DFT results

Cs2KGaOS2 (P21/c)
functional: r2SCAN
mean atomic volume: 28.9 Å^3/atom

MgZn<sub>4</sub>InAlO<sub>8</sub> (R3m)
functional: r2SCAN
mean atomic volume: 11.5 Å^3/atom

Al<sub>2</sub>Si<sub>5</sub>C<sub>5</sub>N<sub>2</sub> (R3m)
functional: r2SCAN
mean atomic volume: 10.4 Å^3/atom

K<sub>2</sub>Cu<sub>4</sub>O<sub>3</sub> (I-4m2)
functional: HSEsol
mean atomic volume: 17.8 Å^3/atom

ordered Rb<sub>0.75</sub>K<sub>0.25</sub>BiO<sub>3</sub> (P4/mmm)
functional: r2SCAN
mean atomic volume: 15.1 Å^3/atom

Ag<sub>2</sub>ZnSiO<sub>4</sub> (P2<sub>1</sub>/c)
functional: r2SCAN
mean atomic volume: 12.9 Å^3/atom
lab value: Ag2ZnSiO4 (Pc): volume 12.98 Å³/atom (diffraction)

RbTiO(NO<sub>3</sub>)<sub>3</sub> (P2<sub>1</sub>)
functional: r2SCAN+rVV10
mean atomic volume: 13.7 Å^3/atom

V<sub>2</sub>O<sub>2</sub>ClF (I4/m)
functional: r2SCAN+U
mean atomic volume: 14.2 Å^3/atom

AgGaHfS<sub>4</sub> (Imma)
functional: r2SCAN+rVV10
mean atomic volume: 20.7 Å^3/atom

MgGa<sub>2</sub>GeN<sub>4</sub> (Pc)
functional: r2SCAN
mean atomic volume: 11.5 Å^3/atom

Ba<sub>3</sub>Y<sub>2</sub>ScTi<sub>3</sub>N<sub>9</sub> (C2/c)
functional: HSEsol
mean atomic volume: 14.8 Å^3/atom

SiOSe (I212121)
functional: r2SCAN+rVV10
mean atomic volume: 20.2 Å^3/atom

SrCaMgAl<sub>3</sub>Si<sub>3</sub>P (Pm)
functional: r2SCAN
mean atomic volume: 22.1 Å^3/atom

Li<sub>3</sub>Ni<sub>7</sub>TiO<sub>11</sub> (P1)
functional: r2SCAN
mean atomic volume: 8.8 Å^3/atom

LiFe<sub>2</sub>Rh<sub>3</sub>O<sub>8</sub> (R-3m)
functional: r2SCAN+U
mean atomic volume: 10.6 Å^3/atom

CuSbI (R-3m)
functional: optB88-vdW
mean atomic volume: 30.4 Å^3/atom